1. monoclinic CaGaGeO$_{6}$Y (Pc, no. 7): QSGW with the vertex E$_{g}$ (QSGW with vertex corrections) 6.73 eV, E$_{g}$^dir (QSGW + vertex) 6.88 eV
2. rhombohedral KScTe$_{2}$ (R$\bar{3}$m, no. 166): QSGW with the vertex E$_{g}$ (QSGW with vertex corrections) 1.92 eV, E$_{g}$^dir (QSGW + vertex) 2.53 eV
3. clinopyroxene ZnSiO3 (C2/c): QSGW with the vertex E$_{g}$ (QSGW with vertex corrections) 7.67 eV, E$_{g}$^dir (QSGW + vertex) 7.86 eV
4. GeSi3 (I-42d): QSGW with the vertex E$_{g}$ (QSGW with vertex corrections) 1.28 eV, E$_{g}$^dir (QSGW + vertex) 1.37 eV
5. tetragonal GaInP$_{2}$ (P$\bar{4}$2c, no. 112): QSGW with the vertex E$_{g}$ (QSGW with vertex corrections) 1.95 eV, E$_{g}$^dir (QSGW + vertex) 1.95 eV; vs expt.: GaInP2 (phase not stated): band gap 1.86 eV (lattice-matched to GaAs; varies with ordering); GaInP2 (alloy, F-43m): band gap 1.9 eV (295 K)
6. tetragonal Be$_{4}$CsP$_{3}$ (P4/mmm, no. 123): QSGW with the vertex E$_{g}$ (QSGW with vertex corrections) 1.87 eV, E$_{g}$^dir (QSGW + vertex) 1.99 eV